Task: estimate the LDA result for CuSnBi (F-43m).
Answer: enthalpy of formation 0.08 eV atom⁻¹

Task: estimate the HSE06 result for Mg3NSb (Pm-3m) (at 6 GPa).
Answer: volume per atom 15.4 Å^3/atom

Q: What does PBEsol give for rock-salt SrS (ε_[111] = +1.6%, uniaxial)?
A: The volume per atom is 26.8 Å^3/atom.
When unstrained SrS (Fm-3m) is measured, the volume is 27.27 Å³/atom (diffraction).

Q: What does OFR2 give for Ti2ZrO6 (Cm, no. 8)?
A: The enthalpy of formation is -3.28 eV atom⁻¹.

Task: estimate the PBEsol result for MoTiSi2 (Pmm2, no. 25).
Answer: Poisson's ratio (Hill) 0.300, longitudinal wave velocity of the polycrystalline aggregate 6.999 km s⁻¹, polycrystalline shear wave velocity 3.740 km s⁻¹ and elastic Debye temperature θ_D 512.7 K

Q: What does evGW0@r2SCAN give for CGe2Si5 (I-42m)?
A: The computed electronic band gap is 0.83 eV.

Task: estimate the TASK result for Ga2Au2Se3S (Cm, no. 8).
Answer: orientationally averaged effective hole mass (harmonic average) 0.518 m0

Q: What does QSGW give for Ti2CN4 (P-3m1, no. 164)?
A: The computed electronic band gap is 2.30 eV.

Task: estimate the HSE06 result for MgCaGe (P4/nmm, no. 129).
Answer: bulk elastic modulus 49 GPa

Q: What does AM05+U give for MnTe (Cmc2_1, no. 36) (under biaxial strain of +2.4% in the (100) plane)?
A: The maximum local spin moment is 4.468 μB.
In the lab, unstrained MnTe (NiAs type, P63/mmc) shows an ordered moment of 5 μB (for Mn).

Q: What does rev-vdW-DF2 give for TaCu3S3Te (R3m, no. 160)?
A: The volume per atom is 22.0 Å^3/atom.

Q: What does PET-OMat-S+D3(BJ) (machine-learned potential) give for FeNbAs (F-43m, no. 216)?
A: The enthalpy of formation is -0.53 eV atom⁻¹.

Q: What does PBEsol give for GaAlPSb (Pmm2) (remark: doubtful: the gap is so narrow that the bands may be inverted)?
A: The orientationally averaged effective hole mass (harmonic average) is 0.152 m0.

Task: estimate the SevenNet-l3i5 (machine-learned potential) result for Ag3PdN (Pm-3m, no. 221).
Answer: polycrystalline shear modulus in the Voigt-Reuss-Hill approximation 40.93 GPa, E_VRH 112.3 GPa, elastic modulus C11 226.1 GPa, elastic modulus C12 106.8 GPa, elastic modulus C44 31.67 GPa and Poisson's ratio (Hill) 0.372

Q: What does r²SCAN give for CuAgHgSnS4 (I-4) (+2.25% biaxial strain in the (001) plane, other dimensions held)?
A: The average nearest-neighbour interatomic distance is 2.415 Å, the shortest Sn nearest-neighbour distance is 2.463 Å and the longest center-to-vertex distance in the Sn coordination polyhedron is 2.463 Å.

Task: estimate the PBEsol result for Al2Pd2MgCa (P-3m1, no. 164).
Answer: elastic modulus C33 56.65 GPa, elastic modulus C44 29.60 GPa, direction-averaged Drude plasma frequency 6.251 eV, intraband plasma energy for polarisation parallel to the basal plane 6.763 eV, Drude ħω_p (c-axis component) 5.073 eV and product of resistivity and electron mean free path, averaged over directions 10.44 10⁻¹⁶ Ω m²